First-principles data

Q: What does PBE give for Ba4Ru3O10 (space group Cmce)?
A: The stiffness matrix element C33 is 136 GPa, the stiffness matrix element C44 is 46.6 GPa and the stiffness matrix element C66 is 36.3 GPa.

Q: What does optB86b-vdW give for NaIn(TeO3)2 (space group Pbca)?
A: The enthalpy of formation is -1.4 eV/atom.

Measurements on Sr2RuO4 (I4/mmm) find a shear modulus of 66.8 GPa (a Voigt average, at room temperature, from the elastic constants, on a single crystal), a C11 of 235 GPa (single crystal, 4 K, pulse-echo ultrasound), a C12 of 128 GPa (single crystal, 4 K, pulse-echo ultrasound) and a C13 of 71 GPa (300 K, resonant ultrasound spectroscopy).
Q: What does vdW-DF-cx give for K2NiF4-type Sr₂RuO₄?
A: The isotropic shear modulus is 67.8 GPa, the tensile modulus (isotropic) is 177 GPa, the Poisson coefficient ν in the isotropic approximation is 0.303, the stiffness matrix element C11 is 257 GPa, the stiffness matrix element C12 is 143 GPa and the stiffness matrix element C13 is 75.0 GPa.

Q: What does PBE0 give for Na₂CdGe₂S₆ (space group Cc)?
A: The computed minimum direct band gap is 4.14 eV.

In the lab, YAlO3 (Pnma) shows a size of the birefringence of 0.017 (single crystal, at 589 nm).
Task: estimate the r²SCAN result for YAP (YAlO₃) (remark: of the electrons alone, at long wavelengths).
Answer: optical birefringence 0.0309

Q: What does PBE0 give for K₂Mn(SO₄)₂·2H₂O (space group P1̄)?
A: The computed minimum direct band gap is 6.80 eV.

Experiment gives PtCu3 (Pm-3m) a = 3.717 Å (cubic).
Task: estimate the MS2 result for PtCu3 (space group Pm-3m).
Answer: lattice parameter along the a axis 3.662 Å

Measurements on ScRh3 (Pm-3m) find a formation enthalpy of -207 kJ/mol (give or take 0.015, by direct synthesis calorimetry).
Task: estimate the revTPSS result for ScRh₃ (space group Pm3̄m).
Answer: enthalpy of formation -0.6 eV/atom

Experiment gives PbFe12O19 (P63/mmc) a volume of 10.44 Å³/atom (diffraction).
Task: estimate the LAK result for PbFe₁₂O₁₉ (space group P6₃/mmc).
Answer: cell volume per atom 11 Å3/atom

Task: estimate the revTPSS result for K₃Ta₂AsS₁₁ (space group Cc).
Answer: enthalpy of formation -0.9 eV/atom

When NiO (Fm-3m) is measured, the shear modulus is 84 GPa (298 K, fully dense), the Young's modulus is 231.9 GPa (single crystal, 298 K), the Poisson's ratio is 0.28 (single crystal, 298 K), the C11 is 270 GPa and the C12 is 125 GPa (298 K, ultrasonic).
Q: What does revPBE give for NiO (space group Fm-3m)?
A: The isotropic shear modulus is 72.2 GPa, the tensile modulus (isotropic) is 191 GPa, the Poisson coefficient ν in the isotropic approximation is 0.322, the stiffness matrix element C11 is 310 GPa, the stiffness matrix element C12 is 113 GPa and the stiffness matrix element C13 is 113 GPa.

Q: What does vdW-DF2 give for HfGeO₄ (space group I4₁/a)?
A: The stiffness matrix element C33 is 268 GPa, the stiffness matrix element C44 is 69.0 GPa and the stiffness matrix element C66 is 103 GPa.